Q: What does PET-OMAD-S (machine-learned potential) give for α-MgH2 [P42/mnm]?
A: The average volume per atom is 10.0 Å³/atom.
As measured, MgH2 (P42/mnm) has a volume of 10.27 Å³/atom (diffraction).

Task: estimate the LAK result for Sc3AlN4 [I4/mmm].
Answer: calculated smallest valence-to-conduction band gap at the same k-point 1.015 eV